Compound	Symmetry	System	Functional	Remark	Result	expt.
GeSnSe4	-	2D slab, +0.8% biaxial strain in its plane	LDA	-	lowest optical phonon at the zone centre (negative if imaginary) 64.24 cm⁻¹	-
Mo2S3Se	C2/m, No. 12	-	PBE+D3(BJ)	-	hole mass (harmonic mean over directions) 0.781 m_e	-
Cd4SSe2Te	P3m1	-	TASK	-	electron effective mass 0.16 electron masses	-
niobium arsenide (NbAs)	I41md, No. 109	-	LDA	-	bulk modulus 186 GPa	bulk modulus 180 GPa (tetragonal, high-pressure XRD)
GaAl6As6Bi	R3m	-	MACE-MPA-0 (machine-learned potential)	-	formation energy -0.4 eV per atom	-
BaCaTi2O6	P4/mmm, No. 123	+0.5% biaxial strain in the (001) plane	PET-MAD-S 1.6+D3(BJ) (machine-learned potential)	without LO-TO splitting	highest zone-center phonon 784 cm⁻¹	-
Sr3VMnO8	R3m, No. 160	+3% biaxial strain in the (0001) plane, other dimensions held	GGA-PBEsol	-	hole mass (harmonic mean over directions) 3.685 m_e; largest spin moment on one atom 1.589 μB; energy relative to the unstrained cell 11.78 meV/atom; mean in-plane stress, positive in tension 4.610 GPa	-
In3Na5O4	Pmm2, No. 25	-	GGA-PBE	doubtful	density of states within about 0.4 eV of the Fermi level 0.128 states/eV per atom	-
NaCl-type indium(III) antimonide	-	+1.5% biaxial strain in the (001) plane	LDA	-	density of states within about 0.2 eV of the Fermi level 0.603 states/eV per atom; mean Fermi velocity 10.29 10⁵ m/s; mean in-plane stress, positive in tension 1.866 GPa	-
MoSeTe	P63mc	-1% biaxial strain in the (0001) plane	B3PW91	-	calculated smallest direct gap 2.269 eV	-
HfSSe	-	2D slab, +0.8% biaxial strain in its plane	GGA-PBEsol	-	energy relative to the unstrained cell 1.311 meV/atom; mean in-plane stress, positive in tension 0.716 N/m	-
InGaAs2	Pmn21, No. 31	on the lattice of InGaP2	PBEsol0	-	calculated smallest direct gap 1.961 eV	Ga0.5In0.5As (alloy, F-43m): band gap 0.72 eV (polycrystal, 300 K, direct, n = 5e16 to 2.5e18 cm-3, photoconductivity)